Computed values

| crystal | space group | system | experiment | functional | result |
|---|---|---|---|---|---|
| Be2PbP2 | P-3m1 | - | - | DFT (PBEsol) | mean density of states in a window of roughly ±0.2 eV centred on E_F 0.187 states/eV per atom |
| ZrNb2C3 | P-3m1 | - | - | DFT (PBE) | mean density of states in a window of roughly ±0.2 eV centred on E_F 0.312 states/eV per atom |
| Ga2Li3 | R-3m | - | - | optB86b-vdW | mean density of states in a window of roughly ±0.2 eV centred on E_F 0.186 states/eV per atom |
| B2 GaRu | - | +2% isotropic strain within the (110) plane | - | DFT-LDA | mean density of states in a window of roughly ±0.2 eV centred on E_F 0.908 states/eV per atom; Fermi-surface average of v_F 4.731 10⁵ m/s; free-carrier plasma energy averaged over all directions 7.567 eV; orientationally averaged ρλ figure of merit 5.637 10⁻¹⁶ Ω m²; elastic strain energy 12.72 meV per atom; avg. in-plane stress (+ = tension) 7.559 GPa |
| bcc Rb | - | at a pressure of 1.5 GPa | Rb (Im-3m) at ambient pressure: plasma energy = 3.65 eV (from optical plasma edge, core polarisation neglected) | AM05 | mean density of states in a window of roughly ±0.2 eV centred on E_F 0.877 states/eV per atom; Fermi-surface average of v_F 6.773 10⁵ m/s; free-carrier plasma energy averaged over all directions 4.042 eV; orientationally averaged ρλ figure of merit 20.98 10⁻¹⁶ Ω m² |
| NbCo2Al | P4/mmm | on the lattice of NbRu2Al | unstrained NbCo2Al (Fm-3m): ordered moment = 0.67 μB (for Co) | r2SCAN meta-GGA | mean density of states in a window of roughly ±0.2 eV centred on E_F 0.463 states/eV per atom; Fermi-surface average of v_F 3.518 10⁵ m/s; electron spin polarization in an energy window around E_F 57.21 %; maximum spin magnetic moment on a single atom 1.343 μB |
| ZrS | P4/nmm | - | - | DFT (PBE) | mean density of states in a window of roughly ±0.2 eV centred on E_F 0.698 states/eV per atom |
| rock-salt ScAs | Fm-3m | - | - | r2SCAN meta-GGA | mean density of states in a window of roughly ±0.2 eV centred on E_F 0.108 states/eV per atom; free-carrier plasma energy averaged over all directions 2.591 eV; orientationally averaged ρλ figure of merit 52.58 10⁻¹⁶ Ω m² |